ScTa3O9 (C2/c) / r2SCAN+rVV10 / volume per atom 16.1 Å³/atom
CFO3RbSr (P-6m2) / r²SCAN / volume per atom 16.6 Å³/atom; vs experiment: volume = 16.65 Å³/atom (293 K, diffraction)
copper gallium aluminum selenide Cu2GaAlSe4 (I-4) / HSE06 / volume per atom 22.1 Å³/atom
Fe3Al13 intermetallic (R3c) / r²SCAN / volume per atom 14.3 Å³/atom
PdCd intermetallic (Pm-3m) / r²SCAN / volume per atom 16.9 Å³/atom; vs experiment: PdCd (P4/mmm): volume = 16.64 Å³/atom (diffraction)
Mo3Rh4 intermetallic (P21/m) / r²SCAN / volume per atom 14.4 Å³/atom
Rh2Pd13 (P-1) / r²SCAN / volume per atom 14.9 Å³/atom
scandium tin nitride Sc4SnN3 (P63/mmc) / r²SCAN / volume per atom 14.1 Å³/atom
thulium bismuth niobium oxide TmBi3Nb12O36 (Cm), NSP calculation / r2SCANh / volume per atom 12.6 Å³/atom
Be16Hg16STe31 (C2) / HSEsol / volume per atom 26.8 Å³/atom
Sc2RuHg intermetallic (P4/mmm) / r²SCAN / volume per atom 18.9 Å³/atom
Zr5CuBi3 intermetallic (P63/mcm) / r2SCAN+rVV10 / volume per atom 21.6 Å³/atom; vs experiment: volume = 22.81 Å³/atom (293 K, diffraction)
Mo16TcNi31 intermetallic (Fmm2), NSP calculation / r²SCAN / volume per atom 12.1 Å³/atom
As4Ga4SZn (R3m) / r2SCAN+rVV10 / volume per atom 21.9 Å³/atom
Cu16In7O32Sb (C2) / r2SCAN+U / volume per atom 10.3 Å³/atom
ordered Ga0.75Al0.25P (P-43m) / HSE06 / volume per atom 20.4 Å³/atom
manganese phosphide MnP4 (C2/c) / r²SCAN / volume per atom 14.9 Å³/atom; vs experiment: MnP4 (P-1): volume = 14.61 Å³/atom (diffraction)
lithium copper zirconium telluride LiCuZrTe3 (C2/m) / r²SCAN / volume per atom 26.9 Å³/atom
Cr2MnFeAl2 intermetallic (P4mm) / r²SCAN / volume per atom 13.7 Å³/atom
lanthanum telluride LaTe3 (Cmcm) / optB86b-vdW / volume per atom 32.0 Å³/atom
calcium titanium tin oxide Ca7Ti8SnO24 (Cm), NSP calculation / HSE06 / volume per atom 11.3 Å³/atom
BF7Sn2 (Pnma) / r2SCAN+rVV10 / volume per atom 15.2 Å³/atom; vs experiment: BF7Sn2 (P21/c): volume = 16.80 Å³/atom (diffraction)
As2Rb2Se6Sn (P-3) / r2SCAN+rVV10 / volume per atom 30.3 Å³/atom
AlB2-type B2Ta / r²SCAN / volume per atom 9.1 Å³/atom; vs experiment: volume = 8.81 Å³/atom (diffraction)